Simulation summary

PET-OMat-S (machine-learned potential) run on MgAl2 in P-3m1, on the lattice of CdAl2 finished: lowest zone-centre optic mode frequency (negative when imaginary) = 82.62 cm-1
RPBE run on Si3P4 in P6_3/m, hexagonal, pressurized to 1 GPa (remark: doubtful: so small a gap may close between the k-points) finished: theoretical E_gap = 0.07 eV
PBE+D3 run on AuAgTe4 in P2/c finished: formation energy from the elements = -0.04 eV per atom
r2SCAN run on titanium tungsten chromium carbide (TiWCr2C2) in P4mm, tetragonal finished: average DOS within approximately ±0.2 eV of the Fermi level = 0.573 states/eV per atom
MACE-MPA-0 (machine-learned potential) run on beryllium zinc sulfide (BeZnS2) in P-6m2, hexagonal finished: C44 = 31.71 GPa
LDA run on As4SeO in Pc, monoclinic, pressurized to 1 GPa finished: V/N = 18.5 Å^3/atom
PBEsol run on Cu2Cd intermetallic in P6_3/mmc, hexagonal, ε_[11-20] = +1%, uniaxial finished: unit-cell parameter a = 4.965 Å, cell parameter along the c axis = 15.82 Å, crystal density = 9.354 g/cm^3, avg. NN distance rNN = 2.579 Å, shortest Cu nearest-neighbour distance = 2.447 Å, longest center-to-vertex distance in the Cu coordination polyhedron = 2.919 Å [experimental value: unstrained Cu2Cd (MgNi2 type (C36), P63/mmc): a = 5.011, c = 16.21 Å]
PBEsol run on ordered Sc0.5Al0.5N in P4/mmm, tetragonal finished: theoretical E_gap = 0.60 eV
PBEsol run on PbSnSSe in C2, monoclinic finished: theoretical E_gap = 0.00 eV
EAM (force field) run on Co2PtCu4 intermetallic in R3m, rhombohedral finished: V/N = 12.0 Å^3/atom
LDA run on WMoS3Se in P3m1, trigonal, pressurized to 2 GPa finished: V/N = 17.0 Å^3/atom
r2SCAN run on indium gallium aluminum phosphide (InGaAlP3) in P3m1, trigonal finished: electron effective mass = 0.15 m0
RPBE run on SrC2-II finished: lowest zone-centre optic mode frequency (negative when imaginary) = 64.17 cm-1
LDA run on indium gallium arsenide (In2GaAs3) in I-4m2, tetragonal finished: formation energy from the elements = -0.23 eV per atom
PBE run on ordered Sc0.5In0.5N in C2/m, monoclinic finished: V/N = 12.3 Å^3/atom
PBE run on MgZnO2 in P3m1, +1.5% uniaxial strain along [0001] finished: theoretical minimum direct band gap = 1.596 eV [experimental value: MgZnO2 (alloy, P63mc): band gap 4.5 eV (film)]